Calculated properties

- HfPtSi [No. 216], biaxially strained by +1.2% in the (001) plane: AM05+SOC hole mass (harmonic mean over directions) 0.409 m_e, energy relative to the unstrained cell 3.729 meV/atom, mean in-plane stress, positive in tension 2.767 GPa
- cristobalite-type BPO4 [I-4]: mBJ hole mass (harmonic mean over directions) 4.978 m_e
- ordered Mg0.5Zn0.5Se [No. 8]: DFT (PBEsol) hole mass (harmonic mean over directions) 0.365 m_e, shear modulus (Hill average) 19.26 GPa, Young's modulus (Hill average) 51.78 GPa, highest zone-centre vibration of the computed cell 306.8 cm⁻¹, energy of mixing from ZnSe and MgSe in the P63mc structure 15.99 meV/atom, Poisson's ratio (Hill average) 0.344
- cubic perovskite CsHgF3, at a pressure of 5 GPa: mBJ (remark: doubtful) hole mass (harmonic mean over directions) 0.862 m_e
- ordered Ga0.75Al0.25P [No. 121], cell parameters taken from Ga3AlAs4: PBEsol+D3(BJ) hole mass (harmonic mean over directions) 0.202 m_e
- Na2Te [No. 225], biaxially strained by -0.8% in the (001) plane: GLLB-SC hole mass (harmonic mean over directions) 0.838 m_e
- zincblende ZnTe: GLLB-SC hole mass (harmonic mean over directions) 0.213 m_e; vs observed: hole mass 0.6 m_e (zincblende)
- LiPN2 [I-42d], at 20 GPa: DFT (PBEsol) hole mass (harmonic mean over directions) 1.249 m_e
- c-BN, biaxially strained by -2% in the (111) plane: DFT (PBEsol) hole mass (harmonic mean over directions) 0.531 m_e, shear modulus (Hill average) 413.2 GPa, Young's modulus (Hill average) 943.9 GPa, energy relative to the unstrained cell 16.53 meV/atom, mean in-plane stress, positive in tension -23.29 GPa; vs observed: unstrained BN (cubic, F-43m): shear modulus 405 GPa (polycrystal, 298 K), Young's modulus 850 GPa (polycrystal, bulk, 100 nm indent depth, nanoindentation)
- β-cristobalite SiO2 [No. 122], -1% uniaxial strain parallel to [001]: r2SCAN meta-GGA hole mass (harmonic mean over directions) 3.148 m_e
- AlIn2P2As [I-4m2]: DFT (PBEsol) hole mass (harmonic mean over directions) 0.158 m_e, shear modulus (Hill average) 33.46 GPa, Young's modulus (Hill average) 86.41 GPa, elastic constant C11 122.5 GPa, elastic constant C12 32.38 GPa
- BGa2AlN4 [No. 111]: DFT (PBEsol) hole mass (harmonic mean over directions) 0.607 m_e, shear modulus (Hill average) 140.7 GPa, Young's modulus (Hill average) 349.7 GPa, elastic constant C11 357.1 GPa, elastic constant C12 160.6 GPa
- B1 CaO, -1.6% uniaxial strain parallel to [111]: GLLB-SC hole mass (harmonic mean over directions) 1.232 m_e
- ordered Sc0.5In0.5N [No. 115]: DFT (PBE) hole mass (harmonic mean over directions) 1.123 m_e
- ZrCoP [No. 216]: DFT-LDA hole mass (harmonic mean over directions) 1.205 m_e, shear modulus (Hill average) 92.97 GPa, Young's modulus (Hill average) 240.0 GPa, elastic constant C11 335.5 GPa, elastic constant C12 119.3 GPa
- ordered Sn0.75Si0.25C [No. 215]: WC hole mass (harmonic mean over directions) 0.504 m_e
- NaSrSb [No. 189]: r2SCAN meta-GGA hole mass (harmonic mean over directions) 0.325 m_e
- Bi2O2Se [No. 139], biaxially strained by +0.75% in the (001) plane: r2SCAN meta-GGA hole mass (harmonic mean over directions) 0.526 m_e; vs observed: unstrained Bi2O2Se (I4/mmm): hole mass 0.3 m_e (single crystal, transverse, ARPES)
- T2-MgAl2C2 [No. 164]: DFT (PBEsol) hole mass (harmonic mean over directions) 0.608 m_e
- zincblende AlP [No. 216], +2% [001] uniaxial strain, lateral dimensions fixed: DFT (PBE) hole mass (harmonic mean over directions) 0.341 m_e, energy relative to the unstrained cell 3.169 meV/atom, uniaxial stress, positive in tension 2.476 GPa
- α-quartz BeF2 [P3121]: DFT (PBE) (remark: doubtful) hole mass (harmonic mean over directions) 7.313 m_e
- magnesite (MgCO3) [No. 167], biaxially strained by +0.5% in the (0001) plane: TPSS hole mass (harmonic mean over directions) 3.324 m_e, energy relative to the unstrained cell 0.288 meV/atom, mean in-plane stress, positive in tension 1.413 GPa
- GaAlN2 [P3m1]: PBEsol+D3 hole mass (harmonic mean over directions) 0.678 m_e
- ScAlP2 [No. 156]: r2SCAN meta-GGA hole mass (harmonic mean over directions) 2.118 m_e
- antifluorite Li2O: DFT (PBEsol) hole mass (harmonic mean over directions) 1.336 m_e
- ordered Sc0.5Al0.5N [No. 115]: DFT (PBEsol) hole mass (harmonic mean over directions) 1.863 m_e, shear modulus (Hill average) 58.60 GPa, Young's modulus (Hill average) 157.6 GPa, elastic constant C11 296.5 GPa, elastic constant C12 64.36 GPa
- wurtzite BP [P63mc]: PBE+D3(BJ) hole mass (harmonic mean over directions) 0.367 m_e
- 3C-SiC [F-43m], -0.8% uniaxial strain along [110]: PBE+D3(BJ) hole mass (harmonic mean over directions) 0.501 m_e, energy relative to the unstrained cell 1.024 meV/atom, uniaxial stress, positive in tension -3.803 GPa; vs observed: unstrained SiC (3C, F-43m): hole mass 0.45 m_e
- ordered Rb0.5Li0.5I [No. 123]: DFT (PBEsol) hole mass (harmonic mean over directions) 0.837 m_e, shear modulus (Hill average) 6.75 GPa, Young's modulus (Hill average) 17.49 GPa, highest zone-centre vibration of the computed cell 123.2 cm⁻¹, Poisson's ratio (Hill average) 0.294, longitudinal speed of sound in a polycrystal 2.531 km/s
- rocksalt NaCl, at a pressure of 2 GPa: SCAN hole mass (harmonic mean over directions) 1.218 m_e
- rocksalt CsF: GLLB-SC hole mass (harmonic mean over directions) 2.653 m_e
- AlBPSb [No. 156], at a pressure of 3 GPa: DFT (PBEsol) hole mass (harmonic mean over directions) 0.287 m_e